HSE06+D3 run on AuAsS (Pca2_1, #29) finished: calculated band-gap energy = 0.95 eV
DFT-HSE06 run on Ni2CuGa (P4/mmm, #123), using the Ni2CuSn cell parameters finished: calculated band-gap energy = 0.00 eV
DFT-r2SCAN run on Ga5InN6 (P2/m, #10) finished: calculated band-gap energy = 0.51 eV
HSE06+D3(BJ) run on C6H2I4 (P2_1/c, #14) finished: calculated band-gap energy = 3.47 eV
r2SCAN+SOC run on cesium hexachlorouranate(IV) (P-3m1, #164) (remark: doubtful) finished: calculated band-gap energy = 0.00 eV; vs expt.: optical gap 3.17 eV (single crystal, UV absorption at 200-400 nm)
DFT-HSE06 run on C5FeS5 (C2/c, #15) finished: calculated band-gap energy = 2.77 eV
DFT-HSE06 run on SrAg2Pt (Cmcm, #63) finished: calculated band-gap energy = 0.00 eV
AM05 run on Co3Fe (P63/mmc) finished: calculated band-gap energy = 0.00 eV
M08-SO run on Ga2Al4AsSb5 (P3m1) finished: calculated band-gap energy = 2.72 eV
DFT-HSE06 run on Rb3ReO4 (Imm2), -1.2% uniaxial strain along [001] finished: calculated band-gap energy = 3.11 eV
DFT-r2SCAN run on WAg5Zn4 (P4/mmm, #123) finished: calculated band-gap energy = 0.00 eV
DFT-PBEsol run on H2CdF4 (C2/m), at 7.5 GPa finished: calculated band-gap energy = 4.66 eV
HSEsol run on MoSi (P213) finished: calculated band-gap energy = 0.00 eV
DFT (LDA) run on V3NbRu2 (P4/mmm, #123), using the V3NbFe2 cell parameters finished: calculated band-gap energy = 0.00 eV
PBEsol+SOC run on GdH3 (P63/mmc), +2% biaxial strain in the (0001) plane, other dimensions held finished: calculated band-gap energy = 0.00 eV; vs expt.: GdH3 (P-3c1): optical gap 2.55 eV (at an unstated temperature, by optical transmission, on a film)
HISS run on Sn2MnSe3S3 (Cm, #8), under biaxial strain of +1.5% in the (001) plane finished: calculated band-gap energy = 0.20 eV
BLYP run on MnGa2Al6 (P-62m), +2% uniaxial strain along [0001] finished: calculated band-gap energy = 0.00 eV
DD-RSH-CAM run on Na3YCl6 (R-3) finished: calculated band-gap energy = 8.99 eV
DFT (LDA) run on In2GaAs3 (C2/m, #12), under biaxial strain of +2% in the (001) plane finished: calculated band-gap energy = 0.00 eV
DFT-r2SCAN run on LaYAl2O6 (P4/mmm) finished: calculated band-gap energy = 3.69 eV
SCAN0 run on C18H4Cl4N4S4 (P-1) finished: calculated band-gap energy = 2.78 eV
TPSSh run on Rb2MgCaF6 (Fm-3m, #225) finished: calculated band-gap energy = 8.41 eV
DFT-HSE06 run on Zr3Ta3In2 (I4mm) finished: calculated band-gap energy = 0.00 eV
DFT-HSE06 run on SnPb4S2Te3 (I4mm, #107), under biaxial strain of +1.6% in the (001) plane finished: calculated band-gap energy = 0.45 eV
M06-SX run on Mn2Ga2S5 (P-3m1, #164), FM spin arrangement finished: calculated band-gap energy = 1.51 eV; vs expt.: Mn2Ga2S5 (P-3m1): band gap 1.58 eV (powder, diffuse reflectance)
r2SCANh run on Cd5ZnSTe5 (P3m1, #156) finished: calculated band-gap energy = 1.26 eV
HSE06+D3 run on HfPt2S2Se4 (P3m1, #156), under biaxial strain of -1.6% in the (0001) plane finished: calculated band-gap energy = 0.89 eV
DFT-PBEsol run on PbCrF6 (R-3m, #166), using the PbRhF6 cell parameters finished: calculated band-gap energy = 0.00 eV
DD-RSH-CAM run on coesite (silica), under biaxial strain of +2% in the (100) plane finished: calculated band-gap energy = 10.28 eV; vs expt.: unstrained SiO2 (quartz, P3121): band gap 9.0 eV (approximate)
DFT-HSE06 run on K5AgO2Te (P4/mmm, #123) finished: calculated band-gap energy = 2.68 eV
DFT-HSE06 run on NbSnPtTe6 (R3, #146), under biaxial strain of +1% in the (0001) plane finished: calculated band-gap energy = 0.00 eV
mBJ run on Bi2GeO5 (Cmc2_1, #36) finished: calculated band-gap energy = 3.83 eV; vs expt.: Bi2GeO5 (orthorhombic, Cmc21): optical gap 3.35 eV (powder, nanostructure, from absorption edge near 370 nm, nanosheet microflowers, UV-vis diffuse reflectance)